DFT results

r2SCAN+D3(BJ) run on Zr2SnS6 [P-3m1, no. 164], -2.4% (0001) biaxial strain finished: V/N = 22 Å3/atom
HSE run on KNaBeGeCl6 [R3] finished: E_f = -1.5 eV atom⁻¹
GGA-PBEsol run on MnGaAl3 [Imma, no. 74], ferromagnetic order finished: DOS near EF (about ±0.2 eV) = 0.430 states/eV per atom, spin polarisation of the electronic states near the Fermi level = -2.52 %, max. atomic spin moment ms = 0.651 Bohr magnetons
r²SCAN run on MnPtBi2O8 [Cmmm, no. 65] (remark: doubtful: it includes the strain energy of another functional's geometry) finished: E_f = -1.1 eV atom⁻¹
GGA-PBEsol run on ScAlO3 perovskite [Pnma, no. 62] finished: threshold energy for strong absorption (10 per micrometer) = 5.196 eV, reflectance at 589 nm = 13.87 %, n(589 nm) = 2.187, extinction coefficient k at 589 nm = 0.000, n(193 nm) = 2.629, extinction coefficient k at 193 nm = 1.315
GGA-PBEsol run on stibivanite (Sb2VO5) [C2/c], no spin finished: V/N = 14 Å3/atom [experiment: Sb2VO5 (C2/c): volume 14.76 Å³/atom (diffraction)]
GGA-PBEsol run on Cu2MgCl4 [Aem2, no. 39], at 0.5 GPa finished: V/N = 21 Å3/atom
r²SCAN run on Hf3Ta2WN6 [P3m1, no. 156], +1.5% [11-20] uniaxial strain finished: average strain perpendicular to the loading direction = -0.384 %
GFN1-xTB (tight binding) run on Ga4NPAs2 [P-4m2, no. 115] finished: Voigt–Reuss–Hill shear modulus = 33.54 GPa, Young's modulus (Voigt–Reuss–Hill average) = 86.27 GPa, C11 = 125.9 GPa, C12 = 34.87 GPa, C13 = 47.87 GPa, C33 = 93.65 GPa
r²SCAN run on MnV5B8 [C2, no. 5], -1.5% (100) biaxial strain finished: net magnetic moment μ = 0.2 μ_B/atom
r2SCAN+rVV10 run on ZnPbSn4N2 [P-6m2] finished: mass per unit volume = 7.885 g/cc, mean NN distance = 2.597 angstrom, a-axis lattice constant = 3.322 angstrom, lattice parameter c = 17.09 angstrom, ⟨d⟩ from the Sn site to its 3 NNs = 2.539 angstrom
PET-MAD-S 1.6 (machine-learned potential) run on HfZr3Ti3Ga [P3m1, no. 156] finished: lowest q = 0 optical phonon frequency ν_opt (minus sign if imaginary) = 41.24 cm^-1
GGA-PBEsol run on δ-Ni2Al3 [P-3m1] finished: DOS near EF (about ±0.2 eV) = 0.260 states/eV per atom, Voigt–Reuss–Hill shear modulus = 92.82 GPa, Young's modulus (Voigt–Reuss–Hill average) = 228.9 GPa, C11 = 257.6 GPa, C12 = 88.85 GPa, C13 = 72.95 GPa [experiment: Young's modulus 224 GPa]
HSE run on CaBi3Fe3TiO12 [R3, no. 146], lattice parameters set to SrBi3Fe3TiO12 values finished: max. atomic spin moment ms = 4.150 Bohr magnetons
GGA-PBEsol run on In3Te2 [R-3m, no. 166], at 3 GPa finished: DOS near EF (about ±0.2 eV) = 0.316 states/eV per atom
r2SCAN+D3(BJ) run on I2Br [C2, no. 5], +0.5% [100] uniaxial strain (remark: doubtful) finished: hole effective mass (harmonic mean over directions) = 0.969 mₑ
r²SCAN run on Y3Sc2SiTe5 [C2/m, no. 12], -1.6% (010) biaxial strain finished: longest Si bond length in the first coordination shell = 3.013 angstrom, relative change in the (010) interplanar spacing = 0.471 %
MACE-MPA-0 (machine-learned potential) run on Mg3Zn4S5Se2 [R3m, no. 160] finished: E_f = -1.0 eV atom⁻¹
r²SCAN run on LaPdP [P63/mmc, no. 194] finished: E_f = -1.5 eV atom⁻¹
WC run on zinc-blende InN finished: computed energy band gap = 0.0 eV [experiment: band gap 0.61 eV (zincblende, direct)]
r²SCAN run on Fe4CoPd2Ni [I4/mmm] finished: polycrystalline longitudinal sound velocity = 5.224 km s⁻¹, isotropic aggregate VS = 2.496 km s⁻¹, ΘD (elastic) = 359.4 K
vdW-DF2 run on Rb2MnI6 [Fm-3m, no. 225] finished: max. atomic spin moment ms = 3.347 Bohr magnetons
Stillinger-Weber (force field) run on Cd2HgZnS4 [Pm, no. 6], +1.5% (001) biaxial strain finished: V/N = 24 Å3/atom
rVV10 run on Hf3TiTe8, sheet finished: WF = 4.9 eV